At the PBE+D3(BJ) level, W_{Mo} (next to 6 Se) in Mo2Se3Te (space group P3m1) (on 1 of 8 sublattice sites) shows an a-axis lattice constant of 3.332 Å, a lattice parameter c of 12.97 Å, a ⟨d⟩ from the doped site to its 6 NNs of 2.541 Å and a relative change in volume per atom of 0.126 %.
According to LDA+U, MgHfTiO5 (space group Amm2) has a hole conductivity effective mass (directional harmonic mean) of 2.761 m_0.
According to DFT (LDA), FeCoNi (space group Imm2) has a net magnetic moment μ of 1.46 μB/atom. In experiments on Fe0.3333Co0.3333Ni0.3333 (alloy, Fm-3m), the saturation moment per atom is 1.7 μB (5 K, SQUID magnetometry).
At the DFT-PBE level, AuGa (space group Pnma) (remark: doubtful: the k-mesh, or the interpolation on it, may be too coarse) shows an a-axis lattice constant of 6.181 Å, a b lattice parameter of 3.715 Å and a lattice parameter c of 6.455 Å. In the lab, it shows a = 6.267, b = 3.421, c = 6.397 Å (diffraction, on the paper's own axes).
At the DFT-PBE level, the In4GaSb5 (100) surface (space group I-4m2) (film 7.0 angstroms in thickness) shows a VBM depth below vacuum of 4.56 eV.
According to DFT-PBEsol, the β-tin(IV) nitride (0001) surface (film 5.2 angstroms in thickness) has a VBM depth below vacuum of 5.69 eV. When Sn3N4 (Fd-3m) is measured, the ionisation energy is 5.9 eV (film).
At the DFT-PBE level, the Fe3C2 (110) surface (space group I4/mmm) (film 8.0 angstroms in thickness) shows a surface energy of 0.62 J/m^2.
According to PBE+D3(BJ), Ga2TeSe (space group Cm) has an atomic volume of 27.0 Å3/atom.
At the DFT-PBEsol level, V_{Ba}^{0} in ThCr2Si2-type BaRh2As2 (simulation box of 25 atoms) shows a mean outward NN displacement Δr around the defect of -0.023 Å and a maximum displacement of a host atom from its unrelaxed position of 0.168 Å.
At the PET-OMat-S (machine-learned potential) level, gallium sesquisulfide (Ga2S3) (space group R-3c) shows an atomic volume of 18.8 Å3/atom. Experimentally, Ga2S3 (Cc) has a volume of 21.34 Å³/atom (294 K, diffraction).
According to DFT-PBEsol, the wurtzite aluminum antimonide (11-20) surface (space group P63mc) (film 6.5 angstroms in thickness) has a VBM depth below vacuum of 5.05 eV. As measured, AlSb (F-43m) has an ionisation energy of 5.2 eV.
According to PET-MAD-S 1.6 (machine-learned potential), TaNb3As4P4 (space group Cm) has a bulk modulus K of 124 GPa.